Crystal & Symmetry & experiment & Theory & Remark & Calculated band gap [eV] \\
\hline
ZrO2 & C2/m & ZrO2 (P21/c): band gap 5.5 eV & SOGGA11 & - & 4.36 \\
CrPd4 & I4/m & - & PBEsol+DMFT & not the ground state & 0.00 \\
CdZnSeTe & I212121 & - & optB88-vdW & - & 0.55 \\
CsOsF6 & R-3m & - & HSE12s & - & 4.34 \\